Relaxed structures from a DFT study of AlAs (F-43m) with S on 3.12% of the As sites (6.8×10²⁰ cm⁻³); periodic array of neutral dopants, at the undoped r2SCAN lattice

They can include metastable forms, forms that only their symmetry keeps from distorting, and reference structures, such as a clean host or a free molecule. Many lattices were held, and may come from another functional.

A doped cell (32 Al, 31 As and 1 S atoms), relaxed in r2SCAN on the undoped crystal's lattice:
64
Lattice="11.3574 0 0 0 11.3574 0 0 0 11.3574" pbc="T T T"
Al 11.354 0.005 0.009
Al 2.843 2.845 0.002
Al 8.527 2.831 0.005
Al 0.003 5.669 0.003
Al 5.677 5.682 0.005
Al 2.849 8.51 0.008
Al 8.514 8.516 0.001
Al 5.689 11.355 0.002
As 1.433 1.403 1.407
As 7.103 1.417 1.421
As 4.262 4.258 1.422
As 9.941 4.256 1.421
As 1.413 7.111 1.407
As 7.101 7.097 1.421
As 4.247 9.945 1.407
As 9.956 9.925 1.407
Al 8.527 0.001 2.835
Al -0.001 2.831 2.835
Al 5.683 2.838 2.842
Al 2.846 5.683 2.836
Al 8.52 5.675 2.842
Al 0.003 8.515 2.849
Al 5.676 8.513 2.835
Al 2.843 11.356 2.849
As 4.261 1.418 4.262
As 9.941 1.417 4.26
As 1.423 4.257 4.261
As 7.101 4.257 4.26
As 4.262 7.097 4.26
As 9.942 7.096 4.262
As 1.423 9.936 4.261
As 7.102 9.935 4.26
Al 5.676 0.001 5.686
Al 2.845 2.831 5.687
Al 8.52 2.838 5.679
Al 0 5.682 5.686
Al 5.683 5.675 5.679
Al 2.843 8.516 5.673
Al 8.527 8.512 5.686
Al 0.002 11.356 5.673
As 1.412 1.403 7.116
As 7.101 1.417 7.1
As 4.262 4.256 7.101
As 9.942 4.257 7.1
As 1.433 7.111 7.115
As 7.102 7.096 7.101
As 4.248 9.925 7.114
As 9.955 9.946 7.114
Al 2.851 0.005 8.513
Al 0.003 2.845 8.52
Al 5.676 2.831 8.516
Al 2.843 5.669 8.52
Al 8.527 5.682 8.516
Al 5.689 8.515 8.52
Al 11.352 8.508 8.512
Al 8.513 11.356 8.519
As 4.248 1.403 9.95
As 9.956 1.403 9.929
As 1.423 4.257 9.94
As 7.102 4.257 9.939
As 4.247 7.111 9.93
As 9.955 7.11 9.95
S 1.423 9.936 9.94
As 7.101 9.935 9.939
